* FePbO3 (space group R-3): TASK density of states within about 0.2 eV of the Fermi level 0.211 states/eV per atom, spin polarisation near the Fermi level 100 %, largest spin moment on one atom 3.608 μB; vs experiment: FePbO3 (charge-ordered orthorhombic perovskite superstructure, Cmcm): ordered moment = 3.8 μB (for Fe, 2 K, neutron powder diffraction)
* Pt2 Sr1 Zr1, thin film exposing the (110) face, about 10 Å thick (on the ordered crystal's own axes), with La for the outermost Sr: HSE06 density of states within about 0.2 eV of the Fermi level 0.419 states/eV per atom
* HfTe (space group P-6m2), (11-20) surface, 11.1 Å film: LDA density of states within about 0.2 eV of the Fermi level 0.467 states/eV per atom
* C4 Hf1 Nb2 V1(100) slab (space group #139), 6.6 Å film: optPBE-vdW density of states within about 0.2 eV of the Fermi level 0.430 states/eV per atom
* Pt8 W1 (space group #139): PBEsol density of states within about 0.2 eV of the Fermi level 0.898 states/eV per atom, shear modulus (Hill average) 97.73 GPa, Young's modulus (Hill average) 264.0 GPa, elastic constant C11 420.8 GPa, elastic constant C12 210.4 GPa, elastic constant C13 249.4 GPa
* Ga1 Ru1 U1(10$\bar{1}$0) slab (space group #189), 5.8 Å film: r²SCAN density of states within about 0.2 eV of the Fermi level 0.948 states/eV per atom, spin polarisation near the Fermi level 41.70 %, largest spin moment on one atom 2.183 μB
* Ag4 Cu1(110) slab (space group #15), 8.7 Å film: PBEsol (remark: doubtful) density of states within about 0.2 eV of the Fermi level 0.332 states/eV per atom
* Ni1 V1(101) slab (space group #129), 10.3 Å film: LDA density of states within about 0.2 eV of the Fermi level 1.229 states/eV per atom